Benchmark for Pr2Zn5Sn (Cmcm)

Volume: calculated: r²SCAN 20.91 Å³/atom | measured: 21.02 Å³/atom (200 K, diffraction)